Simulation summary

According to r²SCANh, Hg₁₅Cd₁₇O₃₂ (#12) (treated as non-magnetic) has a computed band gap of 1.79 eV. According to HSE06+D3, BaPb₇Ti₁₂O₃₂ (#8) has a computed band gap of 2.94 eV. At the G0W0 with spin-orbit coupling level, AsTeSe2 (P1) shows a computed band gap of 1.55 eV. According to HSE, calcium metaplumbate (#2) has a computed band gap of 1.60 eV. According to r²SCANh, BiCu₂Mg₂₈AlO₃₂ (#65) has a computed band gap of 2.27 eV. At the HSE level, SmNbO4 (C2/c) (remark: 4f levels left out) shows a computed band gap of 5.21 eV. Measurements on it find a band gap of 4.95 eV (monoclinic fergusonite, powder, UV-vis diffuse reflectance). At the r²SCAN level, NiAuSb₂ (#164) shows a computed band gap of 0.00 eV. According to r²SCAN+U, Ba16Co15CrO48 (P-1) has a computed band gap of 0.99 eV. According to HSE, perovskite InCrO₃ has a computed band gap of 3.06 eV. At the HSE06 with spin-orbit coupling level, Pt₃In₂Bi (#63) shows a computed band gap of 0.00 eV. At the r²SCAN level, AgCuIn₂S₄ (#82) shows a computed band gap of 0.44 eV. According to HSE, CeBi2O4Se (P4/mmm) has a computed band gap of 1.07 eV. At the HSE06+D3 level, Bi₃GaS₆ (#160) shows a computed band gap of 1.04 eV. At the HSE level, calcium hafnate (#161) shows a computed band gap of 6.41 eV. At the r²SCAN level, Zr₂V₂C₃ (#6) shows a computed band gap of 0.00 eV. At the HSE level, Bi6NpO12 (R-3) shows a computed band gap of 3.17 eV. According to HSE, cation-ordered rocksalt lithium orthoniobate has a computed band gap of 5.65 eV. At the r²SCAN level, CuMg26Se27 (Fm-3m) shows a computed band gap of 0.00 eV. At the HSE level, K5AuP2 (P63/mmc) shows a computed band gap of 1.24 eV. According to r²SCAN, Ac₆PuO₁₂ (#148) has a computed band gap of 0.98 eV. At the DD-r²SCANH with spin-orbit coupling level, olivine cadmium orthogermanate shows a computed band gap of 3.97 eV. Experiment gives it a band gap of 3.15 eV (indirect). At the HSE level, magnesium orthosilicate (#55) shows a computed band gap of 6.58 eV. As measured, Mg2SiO4 (forsterite, olivine, Pnma) has a band gap of 8.8 eV (approximate). According to HSE, Sr₂(PO₄)I (#14) has a computed band gap of 5.37 eV. According to HSE, K₂Re₃S₆ (#15) has a computed band gap of 2.24 eV.